Simulation summary

Formula	Symmetry	Case	lab value	Method	Remark	Result
La3InTe6	R3m, No. 160	-	-	rev-vdW-DF2	-	orientationally averaged effective hole mass (harmonic average) 0.875 m₀
ZnLi2SiTe4	I-42m	-	-	PET-OMat-S (machine-learned potential)	-	average volume per atom 29.5 Å^3/atom
Pb4GeS4Se	R3m, No. 160	on the lattice of Sn4GeS4Se	-	DFT (LDA)	doubtful: the gap is so narrow that the bands may be crossed or inverted	theoretical direct band gap 0.262 eV
LaPdZn	Pnma	-2% uniaxial strain along [001]	-	r²SCAN+SOC	-	density of electronic states g(E) within roughly 0.4 eV on either side of the Fermi level 0.646 states/eV per atom
p-chloranil (C6Cl4O2)	-	+4.5% biaxial strain in the (001) plane	unstrained C6Cl4O2 (P21/c): volume 17.01 Å³/atom (100 K, diffraction)	rVV10	-	average volume per atom 17.0 Å^3/atom
PtNO2F6	Cmmm, No. 65	at 2 GPa	-	TM	-	density of electronic states g(E) within roughly 0.2 eV on either side of the Fermi level 0.582 states/eV per atom; spin polarization ratio near the Fermi energy -81.07 %; maximum site-projected spin moment 0.461 μB
RuCo2Ni2Si10	R3m, No. 160	at 12 GPa	-	DFT-PBEsol	-	average volume per atom 12.4 Å^3/atom
MgTaCo2	Fm-3m	on the lattice of MgTaRu2	-	AM05	doubtful: the run may have ended in a false, metastable or unconverged electronic or spin state	density of electronic states g(E) within roughly 0.2 eV on either side of the Fermi level 1.105 states/eV per atom; average Fermi velocity 2.447 10⁵ m/s; maximum site-projected spin moment 0.000 μB
tetragonal zircon BiVO4	-	+2.4% biaxial strain in the (001) plane, other dimensions held	-	mBJ+SOC	-	theoretical direct band gap 3.067 eV
Ti4PdCu	P4/mmm, No. 123	on the lattice of Zr4PdCu	-	SevenNet-l3i5 (machine-learned potential)	-	elastic constant C44 27.27 GPa; VRH Poisson's ratio 0.302; polycrystalline longitudinal elastic wave velocity vl 3.525 km/s; S-wave velocity of the polycrystalline material 1.879 km/s; Debye temperature from elastic constants 229.7 K
La10Ag8LiZn	I4/mmm	-	-	SevenNet-0 (machine-learned potential)	-	formation energy -0.24 eV per atom
AuInGeSe2S2	C2, No. 5	-	-	hybrid DFT (HSE06)	doubtful	orientationally averaged effective hole mass (harmonic average) 0.423 m₀
HfTiGe2O8	Imm2	-	-	HSE12s	-	theoretical bandgap energy 3.85 eV
TeO2	Aea2, No. 41	-	-	r²SCAN+D3(BJ)	doubtful	mean nearest-neighbor separation 1.907 Å; unit-cell edge length b 5.666 Å; unit-cell parameter c 4.941 Å; avg. NN distance at the Te site (2 neighbors) 1.907 Å
CaAl2S4	I422, No. 97	+1.6% uniaxial strain along [100]	unstrained CaAl2S4 (Fddd): band gap 4.63 eV (single crystal, 300 K, optical energy gap)	evGW0@r²SCAN	doubtful: the step to a band edge, which was taken from another method's bands, may not hold here	theoretical bandgap energy 5.52 eV
FeB	Cmcm, No. 63	+1.5% uniaxial strain along [010], other dimensions held	unstrained FeB (FeB type, Pnma): saturation moment per atom 0.56 μB (bulk magnetic measurements)	DFT-PBEsol	doubtful	total magnetic moment per atom 0.59 μ_B/atom
YbI2	Pnnm	-	-	EV93	-	strong-absorption edge at α = 10 × 10⁴ cm⁻¹ 5.052 eV; R at 589 nm 11.29 %; real part of the complex refractive index at 589 nm 2.012; imaginary refractive index (589 nm) 0.000; real part of the complex refractive index at 193 nm 2.389; imaginary refractive index (193 nm) 1.609
Ba4SnGeBi4	Cm, No. 8	-	-	DFT (r2SCAN)	-	formation energy -0.82 eV per atom
Cu2GeSb2	I-42d	-	-	DFT (r2SCAN)	-	density 6.351 g/cm^3; mean nearest-neighbor separation 2.581 Å; cell length a 7.190 Å; unit-cell parameter c 8.968 Å; avg. NN distance at the Sb site (5 neighbors) 2.600 Å
Mg3P2	C2/m	-2.4% biaxial strain in the (001) plane	unstrained Mg3P2 (Pn-3m): volume 20.75 Å³/atom (diffraction)	DFT (r2SCAN)	-	average volume per atom 19.2 Å^3/atom
InScGe2O7	C2, No. 5	on the lattice of YScGe2O7	-	DFT (r2SCAN)	-	S-wave velocity of the polycrystalline material 3.372 km/s; Debye temperature from elastic constants 475.9 K
Y5C	R-3m	-	-	MACE-MPA-0 (machine-learned potential)	-	GH 25.40 GPa; VRH-averaged elastic modulus E 65.05 GPa; elastic constant C11 107.1 GPa; elastic constant C12 36.99 GPa; elastic constant C13 25.28 GPa; elastic constant C33 69.03 GPa
MgSnSb2O8	C2/m, No. 12	-	-	MACE-MPA-0+D3(BJ) (machine-learned potential)	-	average volume per atom 13.5 Å^3/atom
Ti2Ir2Zn	P4/mbm, No. 127	-	-	AM05	doubtful: it includes the strain energy of another functional's geometry	formation energy -0.56 eV per atom
MnCrP2	P6_3/mmc, No. 194	-	-	DFT-PBEsol	-	formation energy -0.60 eV per atom
Co6Ni2AgAl6	Fmmm, No. 69	-	-	DFT (r2SCAN)	-	total magnetic moment per atom 0.58 μ_B/atom
Rb2SeCl6	Fm-3m	-	-	HSEsol	-	theoretical bandgap energy 3.26 eV
pyrite-type SiN2	-	-1.2% biaxial strain in the (001) plane	-	PET-OMAD-S+D3(BJ) (machine-learned potential)	-	average volume per atom 7.1 Å^3/atom
W5Al2C3	R-3m, No. 166	-3% biaxial strain in the (11-20) plane	-	DFT-PBEsol	-	theoretical bandgap energy 0.00 eV
CoPtNi2Si5	Imm2, No. 44	+1.5% biaxial strain in the (001) plane	-	DFT-PBEsol	-	density of electronic states g(E) within roughly 0.2 eV on either side of the Fermi level 0.397 states/eV per atom; strain-induced change in total energy 3.127 meV/atom; avg. in-plane stress (+ = tension) 2.568 GPa
Ga3AlBP5	R3m, No. 160	-	-	DFT (r2SCAN)	-	orientationally averaged effective hole mass (harmonic average) 0.261 m₀; GH 60.48 GPa; VRH-averaged elastic modulus E 149.9 GPa; elastic constant C11 174.1 GPa; elastic constant C12 55.56 GPa
Pt4Te	P-42_1c, No. 114	on the lattice of Pt4Se	-	DFT (r2SCAN)	doubtful: the average over energy may be far from the value at the Fermi level itself, and can even change the other way	density of electronic states g(E) within roughly 0.2 eV on either side of the Fermi level 0.372 states/eV per atom